Calculated properties

| Crystal | Symmetry | Case | Method | Remark | Result | expt. |
|---|---|---|---|---|---|---|
| Mg₃SeTe₃Zn | P3m1 | - | PBEsol | - | E_form -0.8 eV atom⁻¹ | - |
| Ca3In3Si2TaO14 | P321 | on the lattice of Ca3Ga3Si2TaO14 | PBEsol | doubtful | hole conductivity effective mass (directional harmonic mean) 1.188 m_0 | - |
| scandium lead telluride (Sc₄PbTe₃) | Pm3̄m | - | r2SCAN | - | density of states N(E) averaged over approximately E_F ± 0.2 eV 0.504 states/eV per atom; G_VRH 38.17 GPa; Young's modulus (Voigt–Reuss–Hill average) 96.20 GPa; stiffness matrix element C11 159.2 GPa; stiffness matrix element C12 20.72 GPa; stiffness matrix element C44 25.03 GPa | - |
| Y-Zn-Ga compound YZn₂Ga₆ | P6/mmm | in the YAl₂Ga₆ lattice | PBEsol | - | mean nearest-neighbour (NN) spacing 2.681 Å; mean distance between the zinc site and the 14 closest atoms 3.014 Å | - |
| Sc-Cu compound Sc₃Cu₄ | I4/mmm | ε_biax = +1.6% in the (001) plane | HSE06 | - | magnetic moment per atom 0.1 μB/atom | - |
| rock-salt AsIn | - | at a pressure of 1 GPa | LAK | - | V/N 24 Å³ per atom | AsIn (F-43m) at ambient pressure: volume = 27.79 Å³/atom (diffraction) |
| CsY2Br7 | Cmmm | - | PBEsol | - | E_form -2.0 eV atom⁻¹ | - |
| AlLiO₆PbSn | R3 | - | PBEsol | - | calculated band gap 1.3 eV | - |
| ScSb3S3Te3 | Pm | - | r2SCAN0 | - | calculated smallest direct gap 1.609 eV | - |
| Br₅Pb₄Sb | C2/m | - | HSE06 | - | calculated smallest direct gap 1.520 eV; hole conductivity effective mass (directional harmonic mean) 0.241 m_0 | - |
| cesium rubidium thallium iodide (Cs₂RbTl₃I₆) | C2/m | - | PBEsol | - | m_e* 0.41 m_0 | - |
| CrP₂Se₆ | R3 | - | rev-vdW-DF2 | - | V/N 24 Å³ per atom | - |
| Ac₂HfN₂S₂ | I4/mmm | - | HSE06 | - | V/N 20 Å³ per atom | - |
| Na2LiCoH6 | P-3m1 | - | MACE-MPA-0 (machine-learned potential) | without LO-TO splitting | highest optical phonon frequency at Γ 1782 cm^-1 | - |
| K₂Pt₄S₅Se | Cm | - | GW (G₀W₀@HSE06) | - | calculated band gap 2.4 eV | - |
| AsNbPTa | Cm | - | PET-MAD-S 1.6 (machine-learned potential) | - | E_form -0.9 eV atom⁻¹ | - |